Formula	Space group	Case	Theory	Result	measured
hexagonal BiPtSr	P-6m2	-	r2SCAN+rVV10	occupation n_5d per Pt atom 9.3; occupied Pt 5d band center relative to the Fermi level -2.67 eV; occupation n_6s per Bi atom 1.8; occupied Bi 6s band center relative to the Fermi level -11.23 eV; occupation n_6p per Bi atom 3.9; occupied Bi 6p band center relative to the Fermi level -2.75 eV	-
cubic In3Lu	Pm-3m	-	r2SCAN	V/N 23.7 A^3/atom	volume = 23.59 Å³/atom (diffraction)
Mg2Ir5SnSi2	P4/mbm	119Sn Mössbauer spectrum	r2SCAN	Sn Mössbauer shift δ (w.r.t. CaSnO3 or SnO2) 1.28 mm/s; electric quadrupole splitting at the tin nucleus -0.32 mm/s; electric field gradient Vzz at Sn 3.89 ×10²¹ V/m²; asymmetry parameter of the electric field gradient at Sn 0.00	-
La4GeTe2Se	P2/m	-	r2SCAN+rVV10	La 5d projected DOS at the Fermi level (states/eV per La atom) 0.65; La 4f projected DOS at the Fermi level (states/eV per La atom) 0.10; Ge 4s projected DOS at the Fermi level (states/eV per Ge atom) 0.002; Ge 4p projected DOS at the Fermi level (states/eV per Ge atom) 0.12; Te 5s projected DOS at the Fermi level (states/eV per Te atom) 0.002; Te 5p projected DOS at the Fermi level (states/eV per Te atom) 0.073	-
YFeGa	C2/m	-	r2SCAN	average Bader volume of Y 17.0 Å3; average Bader volume of Fe 18.1 Å3; average Bader volume of Ga 23.1 Å3	-
LaI3	Cmcm	-	r2SCAN+rVV10	density-of-states mass md* for holes 0.95 mₑ; valence-band effective DOS at 300 K 2.3e+19 per cm³; VB1–VB2 splitting 0.33 eV	-
tetragonal CoCuF4	I4/mcm	-	r2SCAN+U shifted to the HSE06 gap	refractive index perpendicular to the c axis at 589 nm 1.57; refractive index at 589 nm for light polarized along c 1.60	-
tetragonal Pt4Co5	I4/mmm	-	r2SCAN	incompressibility 228 GPa	-
orthorhombic CoHfSc2	Cmcm	-	r2SCAN	average Bader volume of Sc 13.1 Å3; average Bader volume of Hf 27.5 Å3; average Bader volume of Co 25.7 Å3	-
orthorhombic PtZr3P	Cmcm	-	r2SCAN	plasma energy ħω_p 2.95 eV; Fermi-surface rms average of vF 3.84 ×10⁵ m/s; λ × ρ0 23.3 ×10⁻¹⁶ Ω m²; smallest principal plasma frequency 2.09 eV; largest principal plasma frequency 3.80 eV; ρλ along the most favorable axis 15.7 ×10⁻¹⁶ Ω m²	-
PbCeCuSe4	P21/m	-	r2SCAN	DOS at EF 0.48 per eV per atom	-
monoclinic TiScLa2O6	P2_1/c	-	r2SCAN+U	mean atomic spin moment of titanium including its induced spin density 1 μ_B	-